Simulation summary

Calculations on tetragonal OPd (P4_2/mmc) (+3% uniaxial deformation along [001]) with HSE06 yield an atomic volume of 12 Å3/atom. Experiment gives unstrained OPd (P42/mmc) a volume of 12.23 Å³/atom (diffraction).
Calculations on O4PtTi (I4_1md) with r²SCAN yield an atomic volume of 11 Å3/atom.